GGA-PBE gives Nb$_{2}$CN (space group C2/m) ((001) biaxial strain, ε = -3%) a density of electronic states g(E) within roughly 0.4 eV on either side of the Fermi level of 0.410 states/eV per atom, a strain energy of 39.96 meV per atom and an average in-plane stress (σ$_{xx}$ + σ$_{yy}$)/2 (tensile > 0) of -20.49 GPa.
r²SCAN predicts that In$_{2}$GaAs$_{3}$ (indium gallium arsenide) (space group P3m1) has a heat of formation of -0.39 eV per atom.
GGA-PBE gives LaScGa2O6 (space group P4/mmm) (on the lattice of LaYGa2O6) a conduction-band effective mass of 0.94 m₀.
r²SCAN gives LuPb$_{2}$NbO$_{6}$ (lutetium lead niobium oxide) (space group P4/mmm) a heat of formation of -2.42 eV per atom.
PET-OMAD-S (machine-learned potential) gives willemite-II Si$_{3}$N$_{4}$ a mean atomic volume of 9.6 Å3/atom. In the lab, Si3N4 (P63/m) shows a volume of 10.42 Å³/atom (diffraction).
DFT-LDA gives Ta$_{2}$NbN$_{3}$ (tantalum niobium nitride) (space group R32) an incompressibility of 372 GPa.
GGA-PBE predicts that ordered Hf$_{0.25}$Zr$_{0.5}$Ti$_{0.25}$O$_{2}$ (space group Cmmm) ((001) biaxial strain, ε = -2%) has a minimum optical phonon frequency ω$_{min}$ at the Γ point (imaginary modes negative) of 64.45 cm-1, a one-third of the trace of the high-frequency dielectric tensor of 5.632 and a zero-frequency electronic refractive index (directional average) of 2.373.
rev-vdW-DF2 predicts that ordered Sn$_{0.25}$Ge$_{0.75}$S$_{0.25}$Se$_{0.75}$ (space group Pm) (uniaxial [010] strain of +2.4%) has a longest Ge bond length in the first coordination shell of 2.635 Å and a mean ε$_{trans}$ of -0.973 %.
TPSS predicts that KNaMg2As2 (space group P4mm) (-1.5% biaxial strain in the (100) plane) has a computed energy band gap of 1.21 eV.
r²SCAN+rVV10 predicts that 1T-NbSe$_{2}$ ((0001) biaxial strain, ε = -3%) has a density of electronic states g(E) within roughly 0.2 eV on either side of the Fermi level of 0.511 states/eV per atom, a mean magnitude of the group velocity on the Fermi surface of 5.417 10⁵ m/s, a strain energy of 19.78 meV per atom and an average in-plane stress (σ$_{xx}$ + σ$_{yy}$)/2 (tensile > 0) of -5.176 GPa.
WC predicts that WP (space group P-6m2) (at 10 GPa) has a density of electronic states g(E) within roughly 0.2 eV on either side of the Fermi level of 0.362 states/eV per atom and a mean magnitude of the group velocity on the Fermi surface of 7.131 10⁵ m/s.
GGA-PBEsol predicts that TaNb$_{2}$CN$_{2}$ (space group Immm) has a lattice parameter a of 3.118 Å, a cell parameter along the b axis of 4.398 Å, a unit cell dimension c of 9.350 Å, a crystallographic density D$_{x}$ of 10.54 g/cc, a mean nearest-neighbour (NN) spacing of 2.179 Å and a minimum first-shell coordination distance d$_{min}$ of C of 2.166 Å.
GGA-PBEsol predicts that 2H-Si$_{0.5}$Ge$_{0.5}$ (uniaxial [1$\bar{1}$00] strain of -1.5%) has a minimum optical phonon frequency ω$_{min}$ at the Γ point (imaginary modes negative) of 67.30 cm-1.
GGA-PBE predicts that trigonal NbMo2ReS8 (space group P3m1) (remark: doubtful: it includes the strain energy of another functional's geometry) has a heat of formation of -0.77 eV per atom.
GGA-PBE gives ordered BaZr$_{0.5}$Ti$_{0.5}$O$_{3}$ (space group P4/mmm) a lattice parameter a of 5.817 Å, a unit cell dimension c of 4.150 Å, a crystallographic density D$_{x}$ of 6.027 g/cc, a mean nearest-neighbour (NN) spacing of 2.201 Å, a minimum first-shell coordination distance d$_{min}$ of Ba of 2.909 Å and a longest Ba bond length in the first coordination shell of 2.922 Å.
DFT-LDA gives VPt$_{2}$Se$_{4}$Te$_{2}$ (space group C2/m) a net spin moment of 0.17 μB/atom.
SevenNet-l3i5 (machine-learned potential) predicts that CoIr$_{2}$RuSi$_{4}$ (cobalt iridium ruthenium silicide) (space group Pm) (pressurized to 6 GPa) has a mean atomic volume of 13.1 Å3/atom.
r²SCAN+rVV10 predicts that intermetallic Hf$_{2}$Pd (space group I4/mmm) has a density of electronic states g(E) within roughly 0.2 eV on either side of the Fermi level of 0.567 states/eV per atom and a mean magnitude of the group velocity on the Fermi surface of 5.095 10⁵ m/s.
MACE-MPA-0 (machine-learned potential) gives ScAl$_{3}$O$_{6}$ (scandium aluminum oxide) (space group R3) (uniaxial [0001] strain of +3.6%) (remark: without LO-TO splitting) a top zone-centre optical mode of 681 cm-1.
GGA-PBEsol predicts that cubic KTaO$_{3}$ (uniaxial [111] strain of -3%) (remark: doubtful) has a hole effective mass m$_{h}$* harmonically averaged over directions of 1.504 m₀.
GGA-PBE gives a sheet of Ge2MoCrTe6 (-2% biaxial strain in its plane) a net spin moment of 0.59 μB/atom.
GGA-PBE gives FeSi-type OsSi (space group P2$_{1}$3) a computed minimum direct band gap of 0.552 eV. In the lab, it shows a band gap of 0.34 eV (cubic).
GGA-PBE predicts that intermetallic TiNbCo$_{4}$Al$_{2}$ (space group P$\bar{4}$m2) has a mean atomic volume of 12.9 Å3/atom.
GGA-PBE predicts that 4H-SiC ((0001) biaxial strain, ε = -3%) has a mean atomic volume of 9.9 Å3/atom. Experiment gives unstrained SiC (24-layer polytype, R3m) a volume of 10.37 Å³/atom (diffraction).
DFT-LDA gives hexagonal close-packed Ta a crystallographic density D$_{x}$ of 16.92 g/cc, a mean nearest-neighbour (NN) spacing of 2.844 Å, a lattice parameter a of 2.844 Å, a unit cell dimension c of 5.071 Å and an average distance from the Ta site to its 12 nearest neighbors of 2.932 Å. In the lab, Ta (Im-3m) shows a density of 16.6 g/cm³ (bulk).
GGA-PBEsol gives Pb$_{7}$S$_{4}$Se$_{3}$ (space group R$\bar{3}$m) (R$\bar{3}$m ordered phase, 14% dissimilar pairs) an energy relative to the R$\bar{3}$m ordering with 29% unlike pairs of -0.008 meV per atom.
GGA-PBE gives rutile RuO$_{2}$ (pressurized to 1.5 GPa) a volumetric change of -0.587 %.
r²SCAN gives RbPtNiF$_{5}$ (rubidium platinum nickel fluoride) (space group Imma) a net spin moment of 0.00 μB/atom.
GGA-PBE gives intermetallic Pt$_{4}$Pd (space group R$\bar{3}$m) ((0001) biaxial strain, ε = +1.6%) a lattice parameter a of 2.842 Å, a unit cell dimension c of 33.77 Å, a crystallographic density D$_{x}$ of 18.71 g/cc, a mean nearest-neighbour (NN) spacing of 2.781 Å, a minimum first-shell coordination distance d$_{min}$ of Pd of 2.776 Å and a longest Pd bond length in the first coordination shell of 2.842 Å.
MACE-MPA-0 (machine-learned potential) predicts that Ba3TaTi2O9 (space group P4/mmm) has a mean atomic volume of 13.6 Å3/atom.
GGA-PBEsol gives MgHg$_{2}$BeS$_{4}$ (magnesium mercury beryllium sulfide) (space group P3m1) a mean atomic volume of 21.8 Å3/atom.
GGA-PBEsol predicts that wurtzite ZnO (space group P63mc) has a minimum optical phonon frequency ω$_{min}$ at the Γ point (imaginary modes negative) of 88.50 cm-1.